Benchmark for NaSbF6 (Fm-3m)

Formation energy. Calculations give -2.737 eV/atom with r2SCAN+rVV10, -2.543 eV/atom with DFT (PBEsol), -2.466 eV/atom with DFT-LDA, -2.723 eV/atom with DFT (r2SCAN), -2.504 eV/atom with SevenNet-0 (machine-learned potential), -2.501 eV/atom with DFT (PBE) and -2.625 eV/atom with hybrid DFT (HSE06). Measurements give -2060 kJ/mol, or -2.669 eV/atom (formation enthalpy, 298 K).

Volume. Calculations give 17.72 Å³/atom with AFQMC on the volume (with the RPA's size correction), 17.62 Å³/atom with r2SCAN+rVV10, 19.26 Å³/atom with DFT (PBE), 18.83 Å³/atom with SevenNet-0 (machine-learned potential), 18.24 Å³/atom with PET-OMAD-S+D3(BJ) (machine-learned potential), 20.09 Å³/atom with MACE-MPA-0 (machine-learned potential), 18.4 Å³/atom with DFT (PBEsol), 18.98 Å³/atom with PET-OMat-S (machine-learned potential), 18.49 Å³/atom with hybrid DFT (HSE06), 17.97 Å³/atom with DFT (r2SCAN), 18.94 Å³/atom with WC, 18.79 Å³/atom with PET-OMAD-S (machine-learned potential), 17.32 Å³/atom with DFT-LDA and 18.96 Å³/atom with rev-vdW-DF2. Measurements give 17.13 Å³/atom (diffraction).

Lattice constant a. Calculations give 8.416 Å with DFT (PBEsol) and 8.274 Å with DFT (r2SCAN). Measurements give 8.201 Å (cubic, single crystal), 8.184 Å (NaSbF6 type, cubic) and 8.203 Å.